Simulation summary

ScGe₂SbSe₅, sheet / BLYP / computed max. energy gap near EF: 0.886 eV / computed energy gap between occupied and unoccupied states: 0.886 eV
Al3PAs2 (space group Cm), neutral As vacancy (site 3 of 4), 36-atom cell / HSE06 / computed max. energy gap near EF: 0.748 eV / computed energy gap between occupied and unoccupied states: 0.575 eV / net spin magnetization integrated over the cell: 1 μB / largest local magnetic moment (spin contribution): 0.061 μB
Al₃PSb₂ (space group Cm, monoclinic), As on the P site (As(P)), 1/5 substitution / PBE0 / computed max. energy gap near EF: 2.399 eV / computed energy gap between occupied and unoccupied states: 2.399 eV
Sc₃InGaN₅ (space group Cm, monoclinic), Zr on the Sc site (Zr(Sc)) (site 3 of 3), 1/9 substitution / PBEsol / computed max. energy gap near EF: 0.918 eV / computed energy gap between occupied and unoccupied states: 0.000 eV
Sn₄S₇Se (space group P1, triclinic), Br on the S site (Br(S)) (site 4 of 7), 1/14 substitution / r2SCAN+D3(BJ) / computed max. energy gap near EF: 1.137 eV / computed energy gap between occupied and unoccupied states: 0.000 eV
RbLi6BiO6 (space group R-3m) / PBE+D3(BJ) / computed max. energy gap near EF: 2.836 eV / computed energy gap between occupied and unoccupied states: 1.502 eV
YSi2TaO8 (space group I-4) / AM05 / computed max. energy gap near EF: 3.321 eV / computed energy gap between occupied and unoccupied states: 3.321 eV
Sc₂InN₃ (space group I4/mmm, tetragonal) / PBEsol / computed max. energy gap near EF: 0.484 eV / computed energy gap between occupied and unoccupied states: 0.484 eV
LaAlO3 (space group I4/mcm), neutral La-on-Al antisite, 40-atom cell / HSE06@PBE / computed max. energy gap near EF: 5.678 eV / computed energy gap between occupied and unoccupied states: 5.678 eV [measured: undoped LaAlO3 (perovskite): band gap 5.6 eV (d-state bandgap)]
LaY₂LuO₆ (space group P3m1, trigonal) / B3LYP / computed max. energy gap near EF: 6.005 eV / computed energy gap between occupied and unoccupied states: 6.005 eV
HfGeO₄ (space group Cmmm, orthorhombic), neutral missing Ge atom (v(Ge)), periodic cell with 48 atoms / HSEsol / computed max. energy gap near EF: 1.850 eV / computed energy gap between occupied and unoccupied states: 0.611 eV / largest local magnetic moment (spin contribution): 0.675 μB
BiScSTe₂, Zn on the Sc site (Zn(Sc)) in a sheet, 25% Zn substitution / PBE (remark: doubtful: the moment doesn't fit the electron count, so bands are partly filled on this k-mesh) / computed max. energy gap near EF: 0.903 eV / computed energy gap between occupied and unoccupied states: 0.000 eV
CsCdBr₃ (space group P6₃/mmc, hexagonal), Sb on the Cd site (Sb(Cd)), 1/6 substitution / SCAN / computed max. energy gap near EF: 2.929 eV / computed energy gap between occupied and unoccupied states: 0.000 eV [measured: undoped CsCdBr3 (P63/mmc): optical gap 4.1 eV (experimental value quoted from earlier work)]
YNbO₄ (space group P2/c, monoclinic) / LDA+U / computed max. energy gap near EF: 3.293 eV / computed energy gap between occupied and unoccupied states: 3.293 eV [measured: YNbO4 (monoclinic fergusonite, C2/c): band gap 4.56 eV (powder, 300 K, diffuse reflectance)]
GeSe, sheet / HSE06 / computed max. energy gap near EF: 1.634 eV / computed energy gap between occupied and unoccupied states: 1.634 eV
GeSi₅N₈ (space group F4̄3m, cubic), neutral Ge antisite on the Si site (Ge(Si)) (6-fold site), periodic cell with 28 atoms / HSE06@PBE / computed max. energy gap near EF: 4.253 eV / computed energy gap between occupied and unoccupied states: 4.253 eV